DFT results

Task: estimate the DFT-HSE06 result for Cl₄Cs₂F₂Ge (space group I4/mmm).
Answer: calculated smallest direct gap 4.563 eV

Task: estimate the GW (G0W0 from r²SCAN) result for ordered AlP₀.₈Sb₀.₂ (space group I4̄m2).
Answer: calculated smallest direct gap 1.758 eV

Task: estimate the DFT-HSE06 result for Al₃In₃P₂Sb₄ (space group P3m1) (on the lattice of Ga3Al3P2Sb4).
Answer: calculated smallest direct gap 0.356 eV

Task: estimate the DFT-HSE06 result for ordered Cd₀.₅Hg₀.₅O (space group P6₃/mmc).
Answer: calculated smallest direct gap 2.016 eV

Task: estimate the QSGW result for BaSbO3 (space group R-3).
Answer: calculated smallest direct gap 3.643 eV
As measured, BaSbO3 (breathing-distorted cubic perovskite, Fm-3m) has a smallest direct gap of 2.54 eV (powder, 300 K, diffuse reflectance spectroscopy).

Q: What does DFT (LDA) give for Al₄As₄CdTe (space group R3m)?
A: The calculated smallest direct gap is 0.646 eV.

Task: estimate the r²SCAN+rVV10 result for stannite CZGeSe (remark: doubtful: the gap is so narrow that the bands may be crossed or inverted).
Answer: calculated smallest direct gap 0.071 eV
Measurements on Cu2ZnGeSe4 (I-4) find a band gap of 1.38 eV (powder, diffuse reflectance).

Task: estimate the SCAN0 result for Cs₂S₃Si (space group C2/m) (-0.75% uniaxial strain along [010]).
Answer: calculated smallest direct gap 5.014 eV

Task: estimate the HSE06+D3 result for rhombohedral elemental sulfur (space group R3̄) (at 0.5 GPa).
Answer: calculated smallest direct gap 3.395 eV

Task: estimate the DFT-HSE06 result for Br₅Cs₄Tl (space group I4) (+1% biaxial strain in the (001) plane).
Answer: calculated smallest direct gap 4.886 eV

Q: What does rVV10 give for Rb2PbSe2O8 (space group R-3m)?
A: The calculated smallest direct gap is 3.954 eV.

Task: estimate the GW (G0W0 from HSE06) result for BiF₅N₂ (space group Immm) (+3.6% shear strain between [010] and [100]).
Answer: calculated smallest direct gap 7.146 eV

Task: estimate the DFT-HSE06 result for Mg₃NSb (space group Pm3̄m).
Answer: calculated smallest direct gap 1.567 eV
When Mg3NSb (Pm-3m) is measured, the smallest direct gap is 1.3 eV (film, 295 K, optical absorption onset).

Q: What does HSE06+D3(BJ) give for In3GaSe2S2 (space group R3m) (+2% biaxial strain in the (0001) plane, other dimensions held)?
A: The calculated smallest direct gap is 1.155 eV, the energy relative to the unstrained cell is 7.161 meV/atom and the mean in-plane stress, positive in tension is 2.140 GPa.

Task: estimate the DFT-HSE06 result for Ca₆O₂Se₃ (space group C2/m) (-0.5% biaxial strain in the (001) plane).
Answer: calculated smallest direct gap 1.034 eV

Task: estimate the mTASK result for F₆Ge₄S (space group R3) (at 3 GPa).
Answer: calculated smallest direct gap 4.437 eV

Q: What does mTASK give for Hf₂Se₆Sn (space group P3̄m1)?
A: The calculated smallest direct gap is 1.991 eV.

Q: What does DFT-HSE06 give for GaNaTe₂ (space group P4̄m2)?
A: The calculated smallest direct gap is 1.201 eV.

Q: What does evGW0@r²SCAN give for Na2SrAsF (space group P4/mmm)?
A: The calculated smallest direct gap is 1.857 eV.

Q: What does DFT-HSE06 give for Zn3S2Te (space group I-4m2) (-1.5% uniaxial strain along [001])?
A: The calculated smallest direct gap is 2.255 eV.

Task: estimate the DFT-HSE06 result for AuKSe₂ (space group P4/mbm).
Answer: calculated smallest direct gap 2.026 eV

Q: What does PBEsol+D3(BJ) give for BeMgSe₃Zn (space group P3m1) (+3.6% shear strain between [1-100] and [0001])?
A: The calculated smallest direct gap is 1.957 eV.

Q: What does HSEsol give for In₅Sb₃SnTe (space group P1) (-1.2% uniaxial strain along [010])?
A: The calculated smallest direct gap is 0.157 eV.

Q: What does DFT-HSE06 give for Pb₃SeSnTe₃ (space group R3m)?
A: The calculated smallest direct gap is 0.817 eV.